First-principles data

| compound | symmetry | case | method | remark | calculated energy gap [eV] | measured |
|---|---|---|---|---|---|---|
| Cd2 Te7 Zn5 | No. 160 | -0.5% (0001) biaxial strain | DFT-HSE06 | - | 1.78 | - |
| C3H3N7O3 | No. 2 | biaxially strained by +1.6% in the (100) plane, cell otherwise fixed | HSE06+D3 | - | 4.46 | - |
| Bi3 In3 S1 Se7 | No. 160 | +0.75% (11-20) biaxial strain | DFT-r2SCAN | - | 0.00 | - |
| S6 Sn1 Zr2 | No. 164 | -1.2% (0001) biaxial strain | CAM-B3LYP | - | 4.37 | - |
| F6 Mo1 | No. 162 | - | DFT (LDA) | - | 4.22 | - |
| Au1 Ni2 Sn4 | No. 166 | under 4 GPa | BLYP | - | 0.00 | - |
| NiAg5In4 | C2/m | +2.4% biaxial strain in the (001) plane | r²SCAN+SOC | - | 0.00 | - |
| B6 Sr1 | No. 221 | uniaxial [110] strain of -0.75% | PBE0 | - | 1.05 | unstrained B6 Sr1 (cubic hexaboride, Pm-3m): band gap = 1.15 eV (single crystal, ARPES) |
| Fe1 Ge2 Mg6 | No. 189 | biaxially strained by -4.5% in the (11-20) plane, cell otherwise fixed | DFT-HSE06 | - | 0.00 | - |
| La2GeI2 | R-3m | at 4 GPa | DFT-HSE06 | - | 0.49 | - |
| Cu2GaMnSe4 | Aem2 | - | DFT-PBEsol | not the ground state | 0.00 | - |
| Co5 Ga2 Mn1 | No. 139 | +1% (110) biaxial strain | DFT-PBEsol | - | 0.00 | - |
| Cu1 In1 Ni4 | No. 216 | - | PBEsol+SOC | - | 0.00 | - |
| Zr8V | I4/mmm | +3% biaxial strain in the (001) plane, other dimensions held | DFT-r2SCAN | - | 0.00 | - |
| MnP-type MoAs | - | [001], [010] shear strain component = +2.25% | DFT (LDA) | - | 0.00 | - |
| Ni15 Pt1 | No. 187 | - | DFT (LDA) | - | 0.00 | - |
| Al1 Ru2 Ti1 | No. 123 | - | optB88-vdW | - | 0.00 | - |
| As2 Cs1 Mg4 Sb1 | No. 123 | - | DFT-r2SCAN | - | 1.36 | - |
| Rb1 S2 Y1 | No. 166 | - | DFT-r2SCAN | - | 2.74 | Rb1 S2 Y1 (R-3m): band gap = 4.04 eV (doped, band edge in photoluminescence excitation) |
| Cu1 Fe3 Ni1 Pt1 | No. 25 | under 2.5 GPa | DFT-r2SCAN | - | 0.00 | - |
| simple hexagonal Ge | - | - | DFT-HSE06 | - | 0.00 | - |
| Y3O4Br | P4/mmm | - | PBE0-1/3 | - | 4.41 | - |
| Br3 F1 H2 Sc2 | No. 156 | [11-20], [0001] shear strain component = +2.25% | evGW@r²SCAN | - | 5.79 | - |
| Hg2 Mg1 Te4 Zn1 | No. 82 | - | DFT-HSE06 | - | 1.25 | - |
| Co2PdSi2 | P4/mbm | +1.2% biaxial strain in the (100) plane | DFT-r2SCAN | - | 0.00 | - |
| HgTa2O6 | P42/mnm | +3% biaxial strain in the (001) plane | DFT-HSE06 | - | 3.74 | - |
| Ca1 H3 Rb1 | No. 221 | +1.6% (001) biaxial strain | HSE03 | - | 4.20 | - |
| In2 Mg1 Si1 Sn2 | No. 72 | lattice fixed to that of MgIn2GaSn2 | SOGGA11 | - | 0.00 | - |
| Cs2 Ni1 Rh1 S4 | No. 13 | - | HSE12 | doubtful | 0.29 | - |
| MgSiO3 post-perovskite | Cmcm | - | LC-ωPBE | - | 13.17 | MgSiO3 (enstatite, Pbca): band gap = 8.8 eV (300 K, normal-incidence specular reflectance) |
| As4 Be1 Ge1 Si1 Zn1 | No. 1 | - | DFT-HSE06 | - | 1.45 | - |
| antifluorite Ca2Ge | - | - | GW (G₀W₀@PBE) | - | 1.14 | - |